Calculated properties

Crystal, Symmetry, Case, Functional, Result, measured
orthorhombic K2CrSiO5, No. 59, -, PBE+U, magnetization M 0.22 Bohr magnetons per atom, -
rhombohedral SbGaCl6, No. 148, -, DFT-PBEsol, average volume per atom 23.9 Å^3/atom, SbGaCl6 (P21/c): volume 29.48 Å³/atom (diffraction)
La2CuP2O, C2/m, -, DFT-PBEsol, formation enthalpy -1.80 eV/atom, -
monoclinic C10H5F5Fe, No. 11, P = 2 GPa, HSE06+D3, average volume per atom 9.7 Å^3/atom, "C10H5F5Fe (P21/m) at ambient pressure: volume 10.81 Å³/atom (100 K, diffraction)"
trigonal zirconium tin platinum sulfide ZrSnPtS6, No. 156, "(0001) biaxial strain, ε = +0.5%", HSE06+D3, calculated bandgap 1.41 eV, -
tetragonal La2PdZnP2O2, No. 115, -, hybrid DFT (HSE06), calculated bandgap 0.00 eV, -
orthorhombic cadmium zirconate, No. 62, -, SOGGA, me* 0.35 mₑ, -
TaRuCoGa, P-43m, -, AM05, magnetization M 0.13 Bohr magnetons per atom, -
Rh2In2Sn, P-3m1, -, DFT-PBEsol, average volume per atom 18.8 Å^3/atom, -
InGeP, P3m1, -0.75% biaxial strain in the (0001) plane, hybrid DFT (HSE06), calculated bandgap 0.84 eV, -
rhombohedral CdAl2SiO6, No. 146, -, DFT-PBEsol, me* 0.36 mₑ, -
trigonal tungsten tin sulfide W2SnS6, No. 156, -, r2SCAN+D3(BJ), ρ 6.468 g/cm3; mean distance to the closest neighbouring atom 2.462 Å; cell parameter a 3.302 Å; unit cell dimension c 18.45 Å; average nearest-neighbor distance at the 6-coordinate W site 2.437 Å, -